{"compound": "I5Nb", "space_group": "P-1", "system": "on the r2SCAN+rVV10 structure", "method": "LC-ωPBE", "theoretical electronic band gap [eV]": 5.57, "experiment": "I5Nb (phase not stated): band gap 1.0 eV"}
{"compound": "δ-Y2S3", "space_group": "P21/m", "system": "on the r2SCAN structure", "method": "r²SCAN with its own U and V", "theoretical electronic band gap [eV]": 2.60, "experiment": "band gap 2.58 eV (monoclinic)"}
{"compound": "ILiO3", "space_group": "P63", "method": "revPBE", "theoretical electronic band gap [eV]": 3.95, "experiment": "band gap 4.37 eV (room-temperature experimental gap)"}
{"compound": "cubic perovskite CaCl3Cs", "space_group": "Pm-3m", "system": "on the r2SCAN+rVV10 structure", "method": "G0W0@HSE06", "theoretical electronic band gap [eV]": 8.75}
{"compound": "O11Pb2Se2V2", "space_group": "P-1", "system": "on the r2SCAN structure", "method": "DD-RSH-CAM with spin-orbit coupling", "theoretical electronic band gap [eV]": 4.65, "experiment": "O11Pb2Se2V2 (triclinic): band gap 2.39 eV"}
{"compound": "GdO4V", "space_group": "I41/amd", "method": "r²SCAN+rVV10", "theoretical electronic band gap [eV]": 3.37}
{"compound": "orthorhombic PdS2", "method": "BEEF-vdW", "theoretical electronic band gap [eV]": 0.40, "experiment": "band gap 0.7 eV"}
{"compound": "DyAs", "space_group": "Fm-3m", "method": "PBE0", "remark": "4f levels left out", "theoretical electronic band gap [eV]": 0.00}
{"compound": "akimotoite (MgO3Si)", "space_group": "R-3", "method": "r²SCAN0", "theoretical electronic band gap [eV]": 9.76, "experiment": "MgO3Si (enstatite, Pbca): band gap 8.8 eV (300 K, normal-incidence specular reflectance)"}
{"compound": "AsClHg3S4", "space_group": "P63mc", "method": "AM05", "theoretical electronic band gap [eV]": 1.71, "experiment": "band gap 2.41 eV (optical absorption)"}
{"compound": "chrysoberyl (Al2BeO4)", "system": "on the r2SCAN structure", "method": "G0W0@r²SCAN", "theoretical electronic band gap [eV]": 9.98, "experiment": "band gap 9.0 eV (single crystal, 300 K, estimate from VUV reflection and luminescence excitation spectra)"}
{"compound": "Br2Zn", "space_group": "I41/acd", "method": "r²SCANh", "theoretical electronic band gap [eV]": 4.69}
{"compound": "La10OSe14", "space_group": "I41/acd", "method": "r²SCANh", "theoretical electronic band gap [eV]": 2.43}
{"compound": "alpha-Hg3K2S8Sn2", "system": "on the r2SCAN+rVV10 structure", "method": "HSE06", "theoretical electronic band gap [eV]": 2.14, "experiment": "band gap 2.4 eV (α, orthorhombic)"}
{"compound": "Pb3BiV3O12", "space_group": "Cc", "method": "AM05", "theoretical electronic band gap [eV]": 2.59}
{"compound": "rock-salt LaSb", "space_group": "Fm-3m", "method": "rVV10", "theoretical electronic band gap [eV]": 0.00, "experiment": "band gap 0 eV (NaCl type, a metal, no gap)"}